At the SCAN+rVV10 level, a (101̄0)-oriented surface of AlTaTi in P6₃/mmc (15.8-Å-thick slab) shows a work function φ of 4.01 eV.

According to HSEsol, a (101̄0)-oriented surface of Ag₂BaPd in R3̄m (8.0-Å-thick slab) has a density of states within about 0.2 eV of the Fermi energy of 0.294 states/eV per atom.

At the r2SCAN meta-GGA level, Ni₃PtSi₂ in P4mm shows a density of states within about 0.4 eV of the Fermi energy of 0.230 states/eV per atom.

According to rVV10, a sheet of CaF₁₂Sb₂ in C2 (1L) has an ionisation energy of 10.73 eV.

Experimentally, undoped AgAlO2 (3-layer polytype, R-3m) has a band gap of 3.2 eV (powder, diffuse reflectance). At the DFT-LDA level, Br substituting for O in delafossite AgAlO₂ in R3̄m (1/14 substitution) shows a calculated largest energy gap near the Fermi level of 0.980 eV and a calculated E_LUMO − E_HOMO of 0.000 eV.

At the GW (G₀W₀@r2SCAN) level, a sheet of InS₂SiTe shows a calculated band gap of 3.06 eV.

At the PET-OMat-S (machine-learned potential) level, a neutral Co-on-Zn antisite defect in CoRhTiZn in F4̄3m (32-atom supercell, referenced to the pure elements) shows an energy of formation of 1.34 eV.

According to optPBE-vdW, a neutral Al-on-Ru antisite defect (8-fold site) in Al₄CuRu₃ in Pmmm (32-atom supercell) has a density of states within about 0.4 eV of the Fermi energy of 0.318 states/eV per atom.